Task: estimate the r2SCAN+U result for tungsten bronze-type K2CeTa5O15.
Answer: V/N 13.5 Å³ per atom

Task: estimate the r²SCAN result for Li2CuBr2Cl (Cmc21).
Answer: V/N 22.7 Å³ per atom

Task: estimate the r2SCAN+U result for MnInF5 (Immm).
Answer: V/N 15.5 Å³ per atom

Q: What does r²SCAN give for CaAlPaO5 (#15)?
A: The V/N is 14.4 Å³ per atom.

Q: What does r²SCAN give for BaSr2F8 (Immm)?
A: The V/N is 14.8 Å³ per atom.

Q: What does r²SCAN give for RhIrZnAl (#216)?
A: The V/N is 13.3 Å³ per atom.

Q: What does r²SCAN give for MgZnAl (#62)?
A: The V/N is 17.6 Å³ per atom.

Q: What does r2SCAN+rVV10 give for Ag2AuSiSe4 (#121)?
A: The V/N is 24.4 Å³ per atom.

Q: What does r2SCAN+rVV10 give for Sr6Ge2NS (#14)?
A: The V/N is 30.0 Å³ per atom.

Task: estimate the r²SCAN result for HoCoIn5 (#123).
Answer: V/N 21.8 Å³ per atom
Experiment gives HoCoIn5 (P4/mmm) a volume of 21.89 Å³/atom (diffraction).

Task: estimate the r²SCAN result for Y2MgRu2 (#127).
Answer: V/N 21.1 Å³ per atom

Q: What does r2SCAN+rVV10 give for C11H19NO5 (#4)?
A: The V/N is 8.2 Å³ per atom.

Q: What does r²SCAN give for Ba2Al7Si (#115)?
A: The V/N is 23.3 Å³ per atom.

Q: What does r²SCAN give for Y2Co2Sn2C (#12)?
A: The V/N is 18.6 Å³ per atom.

Task: estimate the r²SCAN result for Rh2Ga9 (#7).
Answer: V/N 16.3 Å³ per atom
Experimentally, Rh2Ga9 (Pc) has a volume of 16.40 Å³/atom (diffraction).

Task: estimate the r²SCAN result for V3Co3Ga2 (#224).
Answer: V/N 12.1 Å³ per atom

Task: estimate the r²SCAN result for La2Ni3GaSi4 (P-4m2).
Answer: V/N 16.6 Å³ per atom

Q: What does r2SCAN+rVV10 give for TlIn5I6 (C2/m)?
A: The V/N is 41.0 Å³ per atom.

Q: What does r2SCAN+rVV10 give for Pb3Se2Cl2 (C2/m)?
A: The V/N is 30.5 Å³ per atom.

Q: What does r²SCAN give for Mg4Ag15In (P4/mmm)?
A: The V/N is 17.6 Å³ per atom.

Task: estimate the r²SCAN result for TiNb2Ir (#131).
Answer: V/N 16.6 Å³ per atom

Q: What does r²SCAN give for BaNiRhCu (#160)?
A: The V/N is 20.9 Å³ per atom.

Task: estimate the r2SCAN+rVV10 result for C3H8N2O6Zn (#19).
Answer: V/N 9.8 Å³ per atom
Measurements on it find a volume of 10.02 Å³/atom (120 K, diffraction).

Q: What does r²SCAN give for ErZnSn2 (#129)?
A: The V/N is 22.7 Å³ per atom.

Task: estimate the r2SCAN+U result for steedeite (NaMn2H2Si3BO11).
Answer: V/N 10.6 Å³ per atom

Task: estimate the r2SCAN+rVV10 result for Ba2MnGaTe5 (Cmc21).
Answer: V/N 34.0 Å³ per atom

Task: estimate the r2SCAN+rVV10 result for Cs5TlI6 (#12).
Answer: V/N 53.8 Å³ per atom

Q: What does r²SCAN give for Hf2ZrPd4As4 (#6)?
A: The V/N is 18.1 Å³ per atom.

Q: What does r²SCAN give for RuO2F (#52)?
A: The V/N is 13.3 Å³ per atom.

Q: What does r²SCAN give for KPO3 (P21/c)?
A: The V/N is 15.9 Å³ per atom.
Experiment gives KPO3 (P21/c) a volume of 15.87 Å³/atom (diffraction).

Q: What does r²SCAN give for Rb5Hg2F12 (C2/m)?
A: The V/N is 20.3 Å³ per atom.

Q: What does r2SCAN+rVV10 give for La3PSe2 (#71)?
A: The V/N is 27.9 Å³ per atom.